First-principles data

## h-boron nitride in P63/mmc
r2SCAN results
calculated Eg (direct): 4.201 eV
experimental value: BN (hexagonal (layered), P63/mmc): smallest direct gap = 6.42 eV (film, 300 K, photocurrent excitation spectroscopy)

## ordered WS1.25Se0.75 in P3m1, (0001) biaxial strain, ε = -1%
PBE+D3(BJ) results
cell parameter a: 3.168 Å
unit-cell edge length c: 24.85 Å
volumetric mass density: 8.704 g/cm³
mean nearest-neighbour distance: 2.435 Å
shortest center-to-vertex distance in the W coordination polyhedron: 2.403 Å
longest W bond length in the first coordination shell: 2.524 Å

## stage-2 LiC12
LDA results
mean density of states in a window of roughly ±0.4 eV centred on EF: 0.124 states/eV per atom

## LaCrGe3 in P63/mmc, -3% biaxial strain in the (0001) plane, other dimensions held
revPBE results
mean density of states in a window of roughly ±0.2 eV centred on EF: 0.350 states/eV per atom
spin polarization near EF: -64.98 %
maximum local spin moment: 1.301 μ_B
experimental value: unstrained LaCrGe3 (hexagonal BaNiO3-type, P63/mmc): ordered moment = 1.25 μB (for Cr)